Calculated properties

crystal, symmetry, method, enthalpy of formation [eV atom⁻¹], expt.
half-Heusler MnIrSn, -, r²SCAN+D3, -0.32, -
Sc₃CrO₆, #148, PBE+D3, -3.22, -
PtTe, R-3m, HSE06+D3, -0.42, -
Ba₂CoWO₆, #225, r²SCAN+U, -2.63, -
perite PbBiO₂Cl, -, vdW-DF-cx, -1.38, -
Cs2HgSn3Se8, P212121, GGA-PBEsol, -0.58, -
diopside (calcium magnesium disilicate), #15, revPBE+D3, -2.94, "formation enthalpy -3206.2 kJ/mol (diopside, 298 K)"
rhodium monogermanide, #62, r²SCAN+D3, -0.58, formation enthalpy -110 kJ/mol (by direct synthesis calorimetry)
zinc hexathiohypodiphosphate, #12, r²SCAN+rVV10, -0.53, -
chalcopyrite zinc germanium diarsenide, -, r²SCAN0, -0.27, "formation enthalpy -73.2 kJ/mol, or -0.19 eV/atom"
cubic uranium mononitride, -, "HSE06, corrected for spin-orbit coupling", -1.71, formation enthalpy -290.8 kJ/mol (298 K)
In₂BP₃O₁₂, #176, vdW-DF2, -2.16, -